Computed values

We ran AM05+U on Cl replacing O (Cl<sub>O</sub>) (site 2 of 2) in BaSr<sub>2</sub>Ti<sub>3</sub>O<sub>9</sub> in P-3m1 (1-in-18 replacement) (remark: doubtful) and found that its net spin moment of the cell is 0.119 μB and its largest spin moment on one atom is 0.040 μB.
When a two-dimensional structure of gallium selenide is calculated with PBE+D3(BJ), the ionization potential is 5.83 eV.
We ran PBE on Bi substituting for S (next to 1 Cd and 3 Zn) in Cd3Zn2S3Se2 in Cm (1 in 9) (remark: doubtful: the moment doesn't fit the electron count, so bands are partly filled on this k-mesh) and found that its net spin moment of the cell is 0.890 μB and its largest spin moment on one atom is 0.392 μB.
We ran HSE06@PBE on a two-dimensional structure of HfZr<sub>2</sub>Se<sub>6</sub> in C2/m (2 monolayers) and found that its calculated smallest direct gap is 1.334 eV.
We ran PBE+rVV10L on Ta replacing Mo (Ta<sub>Mo</sub>) in TiMoSi in Ima2 (25% Ta substitution) and found that its density of states within about 0.4 eV of the Fermi level is 0.731 states/eV per atom.
When a two-dimensional structure of ZnSnBr<sub>6</sub> in R3 (2 monolayers) is calculated with PBE+D3(BJ), the mean distance to the nearest neighbour is 2.631 Å, the height between the outermost atoms is 9.343 Å and the mean spacing of the layers is 6.289 Å.
When a substitutional Bi atom (Bi<sub>Te</sub>) in trigonal tellurium (1-in-27 replacement) is calculated with LDA (remark: doubtful: it includes the strain energy of another functional's geometry), the substitution energy is -0.28 eV.
We ran SCAN on the (111) surface of iron in Fm-3m (film 13.8 angstroms in thickness) (remark: doubtful) and found that its work function is 5.29 eV. In experiments on Fe (Im-3m), the work function is 4.81 eV ((111) face).
When B3 aluminum phosphide is calculated with LDA, the calculated smallest direct gap is 3.207 eV. When AlP (F-43m) is measured, the smallest direct gap is 3.62 eV (experimental value from Madelung's handbook).
We ran PBE on Au<sub>3</sub>AgIn in P3m1 and found that its lattice constant a is 4.596 Å, its lattice constant c is 5.731 Å, its density is 12.89 g/cm³, its mean distance to the nearest neighbour is 2.781 Å and its shortest distance between two atoms is 2.762 Å.
We ran rVV10 on a two-dimensional structure of BiI3-type ferric chloride (2 monolayers) (remark: not the ground state) and found that its ionization potential is 7.26 eV.
When Te substituting for P in Na3AlP2 in Ibam (12.5% Te) is calculated with r2SCAN, the lattice constant a is 6.844 Å, the lattice constant b is 13.39 Å, the lattice constant c is 6.106 Å, the mean distance from the doped site to its 2 nearest neighbours is 2.840 Å and the change in volume per atom is 5.244 %.
When a neutral S vacancy (V<sub>S</sub>) (site 5 of 5) in ordered MoS<sub>1.25</sub>Se<sub>0.75</sub> in P3m1 (36-atom host supercell) is calculated with rev-vdW-DF2, the calculated gap between filled and empty levels is 0.025 eV.
We ran LDA on a neutral O interstitial (O<sub>i</sub>) in cubic perovskite strontium hafnate (40-atom supercell, referenced to the pure elements) (remark: doubtful: it includes the strain energy of another functional's geometry) and found that its defect formation energy is 1.35 eV.
When Sc<sub>2</sub>TiSiO<sub>7</sub> in Cm is calculated with PBE (remark: doubtful), the hole mass (harmonic mean over directions) is 4.640 m_e.
When HfTiSi2 in P21/m is calculated with PBE, the density of states within about 0.4 eV of the Fermi level is 0.369 states/eV per atom.